Calculated properties

cubic perovskite strontium titanium trioxide was studied in r2SCAN0, where its bulk modulus equals 206 GPa. When it is measured, the bulk modulus is 183 GPa (cubic, polycrystal, 293 K, isotropic average from single-crystal data).
rutile-type cobaltous fluoride was studied in HSE06, where its spin moment per Co atom equals 2.65 μB. Experimentally, it has an ordered moment of 2.57 μB (for Co, at a low temperature).
monoclinic bismuth manganese trioxide in C2/c was studied in MS2, where its volume equals 12.3 Å³ per atom.
scacchite (manganous chloride) in R-3m was studied in r2SCAN+D3 (remark: D3 may have made this false), where its spin moment per Mn atom equals 4.44 μB.
tetragonal RuIn3 in P42/mnm was studied in LDA, where its volume equals 21.4 Å³ per atom.
Ni3V2O8 in Cmce was studied in r2SCANh, where its volume equals 10.5 Å³ per atom. In experiments on Ni3V2O8 (Cmce), the volume is 10.74 Å³/atom (diffraction).
orthorhombic BaLa2In2Se7 in Pbam was studied in vdW-DF2, where its unit-cell parameter a equals 12.647 angstrom, its cell parameter along the b axis equals 13.524 angstrom and its cell length c equals 4.329 angstrom.
Within revPBE, orthorhombic Ag2VI3O11 in Pbca is found to have a unit-cell parameter a of 7.363 angstrom, a cell parameter along the b axis of 37.412 angstrom and a cell length c of 8.759 angstrom.
Within optB88-vdW, chalcopyrite AgFeSe2 is found to have a unit-cell parameter a of 5.919 angstrom and a cell length c of 10.935 angstrom.
Within r2SCAN+rVV10, C14 Laves phase NbFe2 in P63/mmc is found to have a total magnetic moment per atom of 1.47 μB per atom.
burnt lime (on the r2SCAN structure) was studied in r2SCAN0, where its calculated Eg equals 6.43 eV. Experimentally, it has a band gap of 6.9 eV (direct, from optical data).
Within rVV10, hexagonal chromium gallium carbide in P63/mmc is found to have a bulk modulus of 164 GPa. In the lab, it shows a bulk modulus of 188 GPa (powder, synchrotron XRD in a diamond anvil cell to 50 GPa).
Within rev-vdW-DF2, K3SmAs2S8 in C2/c is found to have a volume of 27.2 Å³ per atom. In experiments on K3SmAs2S8 (C2/c), the volume is 27.49 Å³/atom (220 K, diffraction).
Within PBEsol+U, fluorite europous fluoride (remark: on the crystal relaxed again in that, with a U of 8.8 eV on Eu) is found to have an optical permittivity ε_opt of 2.53. In the lab, it shows an electronic permittivity of 2.42 (fluorite, 80 K).
forsterite (dimagnesium silicate) in Pnma was studied in vdW-DF3-opt2, where its bulk modulus equals 124 GPa. In experiments on it, the bulk modulus is 125 GPa (forsterite, polycrystal, 298 K, adiabatic, ultrasonic interferometry).
cubic cesium hexabromostannate(IV) was studied in revPBE+D3, where its formation energy from the elements equals -1.30 eV/atom.